Calculated properties

AlB₂P₃ (P3m1) (-1% axial strain in the [0001] direction) was studied in PET-OMAD-S (machine-learned potential), where its E_strained − E_unstrained equals 1.148 meV per atom and its uniaxial tensile stress (negative in compression) equals -2.668 GPa. rock-salt CNb (-0.8% isotropic strain within the (001) plane) was studied in PBEsol, where its wavenumber of the lowest-lying optical phonon at the Brillouin zone centre (negative if imaginary) equals 532.5 cm^-1. CuSn2GeO4 (Cm) was studied in r2SCAN, where its DOS near E_F (about ±0.2 eV) equals 0.256 states/eV per atom, its near-E_F spin polarization equals -68.71 % and its largest atomic spin magnetic moment equals 0.441 Bohr magnetons. In2PSb (P3m1) was studied in LDA, where its wavenumber of the lowest-lying optical phonon at the Brillouin zone centre (negative if imaginary) equals 34.69 cm^-1. As₂In₃P (I4̄m2) was studied in SevenNet-l3i5 (machine-learned potential), where its wavenumber of the lowest-lying optical phonon at the Brillouin zone centre (negative if imaginary) equals 54.08 cm^-1. the indium gallium aluminum arsenide In₂GaAl₃As₆ (Cm) was studied in PBE, where its E_f equals -0.36 eV/atom. the strontium hafnium titanium oxide Sr₃HfTi₂O₉ (P4/mmm) (strained +2.25% in shear between [100] and [001]) was studied in PBE (remark: doubtful: the cell may not be fully relaxed), where its E_strained − E_unstrained equals 1.967 meV per atom. Within PBEsol, PtHgO2 (P21/c) is found to have an atomic volume of 14.9 Å3/atom. Within LDA, CdSSnTe (Pmn2₁) is found to have a DOS near E_F (about ±0.2 eV) of 0.077 states/eV per atom. the lanthanum aluminum selenide LaAlSe₃ (P6₃/mmc) was studied in SevenNet-l3i5 (machine-learned potential), where its elastic stiffness c11 equals 55.41 GPa, its elastic stiffness c12 equals 56.42 GPa, its elastic stiffness c13 equals 53.76 GPa, its elastic stiffness c33 equals 72.29 GPa and its elastic stiffness c44 equals 33.48 GPa. the titanium chromium germanide TiCr₂Ge₆ (C222) (-1.5% isotropic strain within the (001) plane) was studied in PBEsol, where its largest atomic spin magnetic moment equals 1.149 Bohr magnetons. Within MACE-MPA-0 (machine-learned potential), 2H-CSi (+1% isotropic strain within the (112̄0) plane) (remark: without LO-TO splitting) is found to have a top zone-centre optical mode of 813 cm^-1. In the lab, unstrained CSi (3-layer polytype, F-43m) shows a highest zone-centre phonon of 795 cm⁻¹ (Raman).